First-principles data

Compound & Space group & System & Functional & Remark & Result & experimental value \\
\hline
V2Mo & Fmmm & - & r²SCAN & - & λ$_{e}$-ph 0.572; electronic mean free path at T = 300 K 5.102 nm & - \\
cubic tungsten(IV) oxide (WO$_{2}$) & No. 225 & - & PBEsol & - & mean atomic volume 10 Å^3/atom & WO2 (P21/c): volume 11.09 Å³/atom (diffraction) \\
monoclinic Ca$_{2}$Ga$_{2}$Al$_{2}$Se$_{7}$S & No. 6 & - & PBEsol & doubtful & mean electronic dielectric constant ε$_{∞}$ 6.161; zero-frequency electronic refractive index (directional average) 2.482 & - \\
orthorhombic antimony oxysulfide (Sb$_{2}$OS$_{2}$) & No. 36 & - & r2SCAN+D3(BJ) & doubtful: it relaxed to a cell whose proportions differ from the given one's by over 8% & maximum zone-centre vibrational frequency of the computational cell 488.9 cm⁻¹ & - \\
rhombohedral MgHgZn$_{2}$S$_{4}$ & No. 160 & under biaxial strain of -1.2% in the (0001) plane & HSE06 & - & strain component in the direction normal to (0001) 0.861 % & - \\
orthorhombic PrNiSi$_{2}$ & No. 38 & - & PBEsol+DMFT & - & largest local d moment surviving at long times in the paramagnet 0.052 μB; largest unscreened (instantaneous) d-shell local moment 0.957 μB; quasiparticle mass enhancement 1/Z 1.073 & - \\
MnSi2 & P4/mmm & - & HSE06 & - & lowest optical-branch frequency at the BZ center (negative for an imaginary mode) 214.1 cm⁻¹ & - \\
V2Ag2C & R-3m & - & HSE06 & - & calculated bandgap energy 0.0 eV & - \\